Computed values

compound	space group	case	functional	remark	result	observed
Sn3Ge3Se5Te	P1	neutral Te-on-Sn antisite (next to 5 Se and 1 Te), 36-atom cell, from the pure elements	r2SCAN+rVV10	doubtful: it includes the strain energy of another functional's geometry	formation energy 1.52 eV	-
TiTa$_2$C$_2$	C2/c	O$_{C}$ center, 1 in every 12 substituted	DFT (PBEsol)	-	density of states within about 0.4 eV of the Fermi level 0.485 states/eV per atom	-
Rb$_2$InBiBrCl$_5$	P1	-	PET-MAD-S 1.6 (machine-learned potential)	-	shear modulus (Hill average) 5.32 GPa; Young's modulus (Hill average) 14.21 GPa; highest zone-centre vibration of the computed cell 239.5 cm⁻¹; energy of mixing from Rb2InBiCl6 and Rb2InBiBr6 in the R3 structure -1.009 meV/atom; Poisson's ratio (Hill average) 0.335; longitudinal speed of sound in a polycrystal 2.472 km/s	-
TaWMo2	P4/mmm	(110) surface, 6.7 Å film	DFT-LDA	doubtful: it includes the strain energy of another functional's geometry	surface energy 3.58 J/m2	-
Zr$_5$Cu$_2$Al (100) surface	I4/mmm	10.7 Å thick layer	PET-MAD-S 1.6 (machine-learned potential)	-	surface energy 1.77 J/m2	-
ZrCoZnIn	F$\bar{4}$3m	-	r2SCAN+rVV10	-	density of states within about 0.4 eV of the Fermi level 0.432 states/eV per atom	-
Ba2Ga3Si	P-6m2	Cu substituting for Si, 1 in 4	DFT (PBEsol)	-	substitution energy 0.81 eV	-
dizirconium silicide (Zr$_2$Si)	I4/mcm	Bi$_{Si}$ center, 1 in every 8 substituted	r2SCAN meta-GGA	-	density of states within about 0.4 eV of the Fermi level 0.493 states/eV per atom	-
Ti$_6$VSb$_2$	P$\bar{6}$2m	v$_{Ti}$ (q = 0) center (13-fold site), cell size N$_{atoms}$ = 27	SCAN+rVV10	-	density of states within about 0.4 eV of the Fermi level 0.998 states/eV per atom	-
Ti$_6$O	C2/m	-	OFR2	-	density of states within about 0.4 eV of the Fermi level 0.861 states/eV per atom	-
NaCl-type uranium antimonide (001) surface	-	9.1 Å thick layer	r2SCAN meta-GGA	doubtful: the cell isn't fully relaxed	surface energy 0.81 J/m2	-
ordered Hf$_{2.5}$Zr$_{0.5}$O	C2	-	MACE-MPA-0 (machine-learned potential)	-	transverse speed of sound in a polycrystal 2.398 km/s; elastic Debye temperature 309.1 K	-
delta3-molybdenum mononitride	-	Ge$_{Mo}$ center (site 1 of 2), 1 in every 16 substituted	r2SCAN meta-GGA	-	density of states within about 0.4 eV of the Fermi level 0.434 states/eV per atom	-
Y4HfC5	I4/m	-	DFT (PBEsol)	-	density of states within about 0.4 eV of the Fermi level 0.651 states/eV per atom	-
Ti$_2$WMoC$_3$	P1	Sc$_{Ti}$ center (site 2 of 2), 1 in every 8 substituted	BEEF-vdW	doubtful: it includes the strain energy of another functional's geometry	substitution energy 0.59 eV	-
ScMnFeB2	I-4m2	neutral B vacancy, 25-atom cell, from the pure elements	DFT (PBEsol)	-	formation energy 2.60 eV	-
L10 CoPt	P4/mmm	-	HSE06 hybrid DFT	doubtful: the cell isn't fully relaxed	density of states within about 0.4 eV of the Fermi level 0.555 states/eV per atom; spin polarisation near the Fermi level -68.93 %; largest spin moment on one atom 2.381 μB	ordered moment 1.7 μB (for Co, on a powder)
Al$_3$PO$_7$	R3m	V$_{Al}$ (q = 0) center, 33 atoms per supercell, pure elements as reference	DFT (PBEsol)	-	formation energy 12.88 eV	-
NaCd$_2$InS$_4$	I$\bar{4}$2m	-	DFT (PBEsol)	-	median energy of the optical transitions 5.511 eV	-
Mg$_2$La$_3$Al$_7$	R$\bar{3}$m	V$_{La}$ (q = 0) center (20-fold site), 48 atoms per supercell, pure elements as reference	HSE06 hybrid DFT	doubtful: it includes the strain energy of another functional's geometry	formation energy 2.28 eV	-
RbNa$_2$Au$_3$Bi$_2$	R$\bar{3}$m	-	r2SCAN meta-GGA	-	formation energy -0.40 eV/atom	-
double perovskite barium indium tantalate	-	Sr$_{Ba}$ center, 1 in every 8 substituted	vdW-DF3-opt2	-	substitution energy 0.28 eV	-
IrPdSi$_2$	P2$_1$/m	-	HSE06 hybrid DFT	-	density of states within about 0.2 eV of the Fermi level 0.138 states/eV per atom	-
BiTeO$_4$	P1	Sb$_{Te}$ center (3-fold site), 1 in every 8 substituted	DSH	doubtful	calculated widest gap near the Fermi level 1.754 eV	-